Calculated properties

Task: estimate the r2SCAN+D3(BJ) result for the (010) surface of MgZn3S4 (Cm) (7.7 Å film).
Answer: calculated band gap 3.33 eV
When Zn0.75Mg0.25S (alloy, P63mc) is measured, the band gap is 3.95 eV (film, 300 K, optical transmission).

Q: What does PBEsol give for Rh substituting for Ru in B2 TiRu (Pm-3m) (1 in 16)?
A: The density of states within about 0.4 eV of the Fermi level is 0.370 states/eV per atom.

Q: What does HISS give for a (10-10) slab of GaMgPd (about 8 Å thick (on the ordered crystal's own axes))?
A: The density of states within about 0.2 eV of the Fermi level is 0.281 states/eV per atom.

Q: What does r2SCAN give for the (1 1 0) facet of tetragonal Mn5Nb4V (P4/mmm) (4.2 Å film) (remark: doubtful)?
A: The work function is 4.35 eV.

Task: estimate the r2SCAN result for cubic CrNb (Pm-3m).
Answer: density of states within about 0.4 eV of the Fermi level 1.030 states/eV per atom

Q: What does HISS give for a neutral In vacancy in SrY3In4 (P4/mmm) (32-atom cell)?
A: The density of states within about 0.4 eV of the Fermi level is 0.476 states/eV per atom.

Q: What does PBEsol+D3(BJ) give for neutral Cu in an interstitial position in tetragonal AsGa4Sb3 (P-4m2) (32-atom cell, from the pure elements) (remark: doubtful: it includes the strain energy of another functional's geometry)?
A: The formation energy is 1.39 eV.

Task: estimate the BEEF-vdW result for the (11-20) facet of rhombohedral Cl6MnSnTl2 (R-3) (14.8 Å film) (remark: not the ground state).
Answer: ionization potential 5.75 eV